First-principles data

According to PBE, CdMnSe2 in R-3m has a lattice parameter along the a axis of 3.941 angstrom, a c of 19.47 angstrom, a mass density of 6.188 g cm⁻³, a nearest-neighbor distance averaged over all atoms of 2.761 angstrom, a minimum first-shell distance around Se of 2.725 angstrom and a maximum first-shell bond length around selenium of 2.868 angstrom.

According to PBE, CoNiCu in I4mm has a lattice parameter along the a axis of 2.508 angstrom, a c of 10.78 angstrom, a mass density of 8.876 g cm⁻³ and a nearest-neighbor distance averaged over all atoms of 2.468 angstrom.

At the PBE level, LiZr2NiIn in Cmmm (-0.5% equibiaxial strain in (001)) shows a lattice parameter along the a axis of 10.08 angstrom, a b of 10.38 angstrom, a c of 3.524 angstrom, a mass density of 6.542 g cm⁻³, a nearest-neighbor distance averaged over all atoms of 2.637 angstrom and a minimum first-shell distance around Zr of 2.558 angstrom.

At the rev-vdW-DF2 level, PbZnSe2 in P-6m2 (at 1.5 GPa) shows a lattice parameter along the a axis of 4.008 angstrom, a c of 16.81 angstrom, a mass density of 6.115 g cm⁻³, a nearest-neighbor distance averaged over all atoms of 2.558 angstrom, a minimum first-shell distance around Pb of 2.809 angstrom and a maximum first-shell bond length around lead of 2.809 angstrom.

According to PBE+D3(BJ), orthorhombic silicon disulfide has a lattice parameter along the a axis of 5.393 angstrom, a b of 9.556 angstrom, a c of 5.520 angstrom, a mass density of 2.153 g cm⁻³ and a nearest-neighbor distance averaged over all atoms of 2.139 angstrom. In experiments on it, a = 5.564 Å (structure determination, on the paper's own axes) and the density is 2.02 g/cm³ (orthorhombic).

According to PBE+U, RbMnTiF7 in Cmcm has a lattice parameter along the a axis of 6.536 angstrom, a b of 10.94 angstrom and a c of 8.184 angstrom.

At the PBEsol level, Sn2SiGe3 in Imm2 (+0.5% biaxial strain in the (001) plane) shows a lattice parameter along the a axis of 4.192 angstrom, a b of 4.212 angstrom, a c of 17.78 angstrom, a mass density of 5.112 g cm⁻³, a nearest-neighbor distance averaged over all atoms of 2.526 angstrom and a minimum first-shell distance around Ge of 2.468 angstrom.

At the PBEsol level, Pb3ZrTi2O9 in Pm (+3% biaxial strain in the (010) plane) shows a lattice parameter along the a axis of 5.961 angstrom, a b of 3.879 angstrom, a c of 9.204 angstrom, a mass density of 7.710 g cm⁻³, a nearest-neighbor distance averaged over all atoms of 2.016 angstrom and a minimum first-shell distance around Ti of 1.736 angstrom.

At the PBEsol level, GeSi3O8 in P3 shows a lattice parameter along the a axis of 5.067 angstrom, a c of 8.755 angstrom, a mass density of 2.430 g cm⁻³ and a nearest-neighbor distance averaged over all atoms of 1.626 angstrom.

According to PBE, Y2Fe17C2 in C2/m has a lattice parameter along the a axis of 9.630 angstrom, a b of 8.564 angstrom, a c of 6.475 angstrom and a conventional unit cell angle β of 98.70 °.

According to PBE, Y2PdNi2 in P4/mbm has a lattice parameter along the a axis of 7.091 angstrom and a c of 3.704 angstrom.

At the PBE level, Mn2AsCl in P-6m2 shows a lattice parameter along the a axis of 3.735 angstrom, a c of 6.407 angstrom, a mass density of 4.725 g cm⁻³ and a nearest-neighbor distance averaged over all atoms of 2.619 angstrom.